SrAgGe3 (space group I4mm) was studied in r2SCAN, where its phonon-limited basal-plane resistivity at 300 K equals 21.54 uOhm cm, its phonon-limited electrical resistivity ρ_c at 300 K equals 175.3 uOhm cm, its λ_ep equals 0.690 and its mean free path of electrons at 300 K equals 6.817 nm.
NbS (space group Cmcm) was studied in PBEsol, where its theoretical energy band gap equals 0.0 eV.
ZrSe2 (space group C2/m) (keeping the ZrS2 lattice) was studied in r2SCAN, where its mean nearest-neighbour distance equals 2.619 angstrom and its avg. NN distance at the Se site (3 neighbors) equals 2.628 angstrom.
Within optB86b-vdW, Na2YInO4 (space group P2/m) is found to have an electron effective mass of 0.32 m0.
Within LDA, ordered Zn0.5Cd0.5S0.5Se0.5 (space group Cm) is found to have a theoretical E_g^dir of 0.814 eV. Measurements on Zn0.5Cd0.5S0.5Se0.5 (wurtzite, P63mc) find a band gap of 2.43 eV (film, 300 K, optical transmission).
Within SCAN, BN (space group F-43m) (+3.6% uniaxial strain along [111]) is found to have a theoretical energy band gap of 4.9 eV. Experimentally, unstrained BN (cubic, F-43m) has a band gap of 6.0 eV (uncertainty 0.5 eV, X-ray emission spectra).
Within SCAN+rVV10, Sb2SnSe5 (space group P1) (-1.6% biaxial strain in the (001) plane) is found to have an energy difference ΔE with respect to the unstrained lattice of 1.150 meV per atom and an average in-plane stress (tensile positive) of -0.339 GPa.
Within PET-MAD-S 1.6 (machine-learned potential), La4Y4Bi3Sb (space group I4mm) is found to have a polycrystalline shear wave velocity of 1.957 km/s and a Θ_D (elastic) of 204.7 K.
BaTiN2 (space group P4/nmm) (keeping the BaHfN2 lattice) was studied in r2SCAN, where its theoretical E_g^dir equals 1.316 eV.
Rb2NaLi3H6 (space group C2) was studied in r2SCAN, where its static dielectric constant ε_0 equals 11.
Nb2PbC (space group P63/mmc) was studied in HSE06 (remark: without LO-TO splitting), where its highest phonon wavenumber at q = 0 (without LO–TO splitting) equals 650 cm⁻¹.
LaCuSeTe (space group R-3m) was studied in SevenNet-l3i5 (machine-learned potential), where its G_VRH equals 5.21 GPa, its polycrystalline Young's modulus (Hill) equals 15.11 GPa, its elastic constant C11 equals 70.95 GPa, its elastic constant C12 equals 44.17 GPa, its elastic constant C13 equals 39.75 GPa and its elastic constant C33 equals 62.80 GPa.
W3VSe4Te4 (space group Pmm2) was studied in rev-vdW-DF2 (remark: doubtful: it includes the strain energy of another functional's geometry), where its formation energy per atom equals -0.3 eV/atom.
Within WC, ordered In0.25Ga0.75P0.5As0.5 (space group R3m) (shear strain of +2.25% between the [0001] and [1-100] directions) is found to have an energy difference ΔE with respect to the unstrained lattice of 1.287 meV per atom and a shear stress of 0.793 GPa.
Mg3BeN2O (space group P4/mmm) was studied in r2SCAN, where its volume equals 10 A^3/atom.
Ag2GeS3 (space group Cc) (under biaxial strain of +1% in the (010) plane, other dimensions fixed) was studied in PBEsol, where its frequency of the lowest Γ-point optical mode (negative values denote imaginary frequencies) equals 26.97 cm⁻¹.
Ni3InSn2 (space group P6/mmm) (-3% biaxial strain in the (0001) plane) was studied in HSE06, where its frequency of the lowest Γ-point optical mode (negative values denote imaginary frequencies) equals 78.54 cm⁻¹.
Within r2SCAN, Fe7Al2 (space group P-3m1) (P = 6 GPa) is found to have a frequency of the lowest Γ-point optical mode (negative values denote imaginary frequencies) of 130.8 cm⁻¹.
ZrN (space group P63/mmc) was studied in PBEsol, where its bulk modulus K equals 265 GPa. In experiments on ZrN (cubic rocksalt, Fm-3m), the bulk modulus is 249 GPa.
Within r2SCAN-L, MgCdSnS3 (space group P3m1) is found to have a theoretical E_g^dir of 1.497 eV.
Within optB88-vdW, Zn3Sn2S3Se2 (space group R3m) (P = 2 GPa) (remark: doubtful: it relaxed to a cell whose proportions differ from the given one's by over 8%) is found to have a theoretical energy band gap of 0.4 eV.
Within PBEsol, Ca6AgAuSn4 (space group I4/mmm) is found to have a bulk modulus K of 45 GPa.
Within MACE-MPA-0 (machine-learned potential), Ni2CuAl (space group Fm-3m) is found to have a bulk modulus K of 160 GPa.
Within LAK, TaAlW2 (space group Fm-3m) is found to have a volume of 17 A^3/atom.